First-principles data

trigonal Cd₆S₃Se₂Te [No. 157], -1.5% strain applied along the [1-100] axis; PBE; volume 29 Å³/atom
trigonal NiAs₂O₆ [No. 162], biaxial ε_∥ = +2%, (0001) plane; PBE; volume 10 Å³/atom
hexagonal Sn₃Zn₂O₈ [No. 186], biaxial ε_∥ = -3%, (0001) plane; SevenNet-0 (machine-learned potential); volume 12 Å³/atom
cubic perovskite CaHfO3 [Pm-3m], at 6 GPa; SevenNet-l3i5 (machine-learned potential); volume 13 Å³/atom
tetragonal AlInN₂ [No. 115]; PBE; volume 13 Å³/atom
rhombohedral silver indium telluride (AgInTe₂) [No. 160], biaxial ε_∥ = +0.8%, (11-20) plane; PET-MAD-S 1.6 (machine-learned potential); volume 34 Å³/atom [lab value: unstrained AgInTe2 (I-42d): volume = 33.02 Å³/atom (diffraction)]
rhombohedral bismuth; PBE; volume 37 Å³/atom [lab value: volume = 35.38 Å³/atom (diffraction)]
hexagonal silicon disulfide (SiS₂) [No. 194]; optB88-vdW; volume 18 Å³/atom [lab value: SiS2 (I-42d): volume = 21.34 Å³/atom (diffraction)]
tetragonal Cu₅Ni₄Pt [No. 123]; PBEsol; volume 11 Å³/atom
3C-silicon carbide [No. 216], +3.6% strain applied along the [110] axis; MACE-MPA-0 (machine-learned potential); volume 11 Å³/atom [lab value: unstrained SiC (F-43m): volume = 10.35 Å³/atom (diffraction)]
WNbC2 [Pmm2]; PET-MAD-S 1.6 (machine-learned potential); volume 11 Å³/atom
Al5GaP6 [P31m], -0.8% biaxial strain in the (0001) plane; GFN1-xTB (tight binding); volume 21 Å³/atom
Zr3O [R-3c]; SevenNet-0 (machine-learned potential); volume 18 Å³/atom [lab value: volume = 17.83 Å³/atom (diffraction)]
CuAu-ordered GaAlAs2 [P-4m2], +2% uniaxial strain along [001]; PBE+D3(BJ); volume 23 Å³/atom
orthorhombic lead metastannate (PbSnO₃) [No. 38]; CHGNet 0.3.0 (machine-learned potential); volume 14 Å³/atom [lab value: PbSnO3 (Fd-3m): volume = 15.39 Å³/atom (diffraction)]
orthorhombic copper peroxide (CuO₂) [No. 63]; r2SCAN+D3(BJ); volume 9 Å³/atom [lab value: CuO2 (Fmmm): volume = 18.93 Å³/atom (diffraction)]
trigonal Ga₄TeSe₂S [No. 156]; PET-OMat-S+D3(BJ) (machine-learned potential); volume 25 Å³/atom
hcp platinum [No. 194]; MEAM (force field); volume 15 Å³/atom [lab value: Pt (Fm-3m): volume = 15.09 Å³/atom (diffraction)]
SrMgH4 [P4/mmm]; MACE-MPA-0 (machine-learned potential); volume 13 Å³/atom
trigonal BiAuSe₂ [No. 156]; PBEsol; volume 29 Å³/atom
trigonal zirconium(IV) sulfide (ZrS₂) [No. 164], biaxial ε_∥ = -0.5%, (0001) plane; PBE+D3(BJ); volume 22 Å³/atom
vacancy-ordered double perovskite cesium tin(IV) chloride [No. 225]; PET-OMat-S (machine-learned potential); volume 35 Å³/atom [lab value: volume = 30.77 Å³/atom (diffraction)]
rhombohedral lithium antimonate (LiSbO₃) [No. 148], biaxial ε_∥ = -1.5%, (11-20) plane; PBE; volume 12 Å³/atom [lab value: unstrained LiSbO3 (Pnna): volume = 10.78 Å³/atom (diffraction)]
SnPb3Se2Te2 [C2/m]; PBE; volume 32 Å³/atom